Computed values

NaCu3Hg2Ge2S8 [C2] was studied in PET-MAD-S 1.6 (machine-learned potential), where its volume equals 21.0 A^3/atom.
Within r2SCAN meta-GGA, the Sr-Zn-Ga-Sn compound SrZnGa$_{2}$Sn [Imm2] is found to have a volume of 22.7 A^3/atom.
Within r2SCAN meta-GGA, the Pt-Au compound Pt$_{4}$Au [I4/m] is found to have a volume of 15.7 A^3/atom.
Within GGA-PBEsol, the zinc aluminum selenide ZnAl$_{2}$Se$_{4}$ [I$\bar{4}$2m] is found to have a volume of 23.4 A^3/atom. Experimentally, ZnAl2Se4 (I-4) has a volume of 23.58 Å³/atom (diffraction).
Within MACE-MPA-0 (machine-learned potential), CoPS [Pmn2$_{1}$] is found to have a volume of 13.6 A^3/atom.
Within MACE-MPA-0 (machine-learned potential), Au3Sn3Bi2Sb [P1] is found to have a volume of 27.2 A^3/atom.
Within GGA-PBEsol, Fr$_{2}$AsOF$_{5}$ [I4mm] is found to have a volume of 21.5 A^3/atom.
Within r2SCAN meta-GGA, the Mg-Cd-Y-Ag compound MgCd$_{5}$Y$_{3}$Ag$_{3}$ [Imm2] is found to have a volume of 21.6 A^3/atom.
the Fe-Ni-Pt compound Fe$_{2}$Ni$_{3}$Pt$_{4}$ [Fmm2] was studied in PET-OMat-S (machine-learned potential), where its volume equals 13.3 A^3/atom.
IrSF [P3m1] was studied in rVV10, where its volume equals 15.8 A^3/atom.
the silver gold tin antimonide Ag$_{4}$AuSnSb$_{2}$ [P$\bar{4}$m2] was studied in GGA-PBEsol, where its volume equals 19.9 A^3/atom.
Cu$_{4}$Zn$_{2}$Si$_{2}$Te$_{7}$Se [P1] was studied in PET-OMAD-S (machine-learned potential), where its volume equals 25.5 A^3/atom.
the magnesium gold indium germanide Mg$_{3}$Au$_{2}$In$_{3}$Ge [Cm] was studied in MACE-MPA-0 (machine-learned potential), where its volume equals 22.3 A^3/atom.
Within GGA-PBEsol, Ag4CuNi4 [C2/m] is found to have a volume of 13.3 A^3/atom.
the Mn-Co-Pt-Ni compound MnCoPt$_{2}$Ni$_{2}$ [P2/m] was studied in r2SCAN meta-GGA, where its volume equals 12.9 A^3/atom.
Within GGA-PBEsol, Fe3Pt6Mn2Ni [C2/m] (remark: not the ground state) is found to have a volume of 13.5 A^3/atom.
the cobalt osmium fluoride CoOsF$_{6}$ [R$\bar{3}$] was studied in r²SCAN+rVV10, where its volume equals 12.1 A^3/atom.
Zr2S [P-3m1] was studied in r2SCAN meta-GGA, where its volume equals 20.3 A^3/atom.
TaTi3P4 [C2] was studied in GGA-PBEsol, where its volume equals 15.2 A^3/atom.
the Y-Ag-Zn compound Y$_{3}$AgZn$_{2}$ [P4/mmm] was studied in r2SCAN meta-GGA, where its volume equals 23.0 A^3/atom.
Within r²SCAN+D3(BJ), AsSeCl [C2/m] is found to have a volume of 24.6 A^3/atom.
In2O3 [C2/m] was studied in SevenNet-l3i5 (machine-learned potential), where its volume equals 12.8 A^3/atom. In the lab, In2O3 (R-3c) shows a volume of 12.61 Å³/atom (diffraction).
Within GGA-PBEsol, the Sc-Ir-Zn compound Sc$_{5}$IrZn$_{4}$ [P4/mmm] is found to have a volume of 17.6 A^3/atom.
Within SevenNet-0 (machine-learned potential), the magnesium mercury zinc telluride MgHgZnTe$_{3}$ [Cm] is found to have a volume of 33.5 A^3/atom.